SrCaBe2O4(310) surface in I-4, tetragonal by r2SCAN+rVV10 → surface formation energy 0.81 J/m^2
Ba3AlHO4(010) surface in Pnma, orthorhombic by band alignment in G0W0 (on r2SCAN's bands) (remark: about 0.5 eV more on a face of like energy) → IP (G0W0, most stable surface) 4.78 eV, depth of the G0W0 quasiparticle conduction band edge below the vacuum level -1.55 eV
RbBr in Cmcm, orthorhombic by hybrid DFT (HSE06) → calculated minimum direct band gap 5.48 eV [expt.: RbBr (Fm-3m): band gap = 7.2 eV]
Ca11ZrC24 in P-1, triclinic by DFT (r2SCAN) → magnetic moment per atom 0.00 μB/atom
BaCu9Al4 in I4/mcm, tetragonal by DFT (r2SCAN) → shear modulus of elasticity 44 GPa, tensile modulus 116 GPa
Bi2(SO3)(SO4)2 in Cc, monoclinic by DFT (r2SCAN) → B0 40 GPa
Li4Hg29Mn2Se32 in Cm, monoclinic by r2SCAN+rVV10 → calculated energy gap 0.30 eV
TlInF4 in P2_1/m, monoclinic by r2SCAN+rVV10 → V/N 16.4 Å³ per atom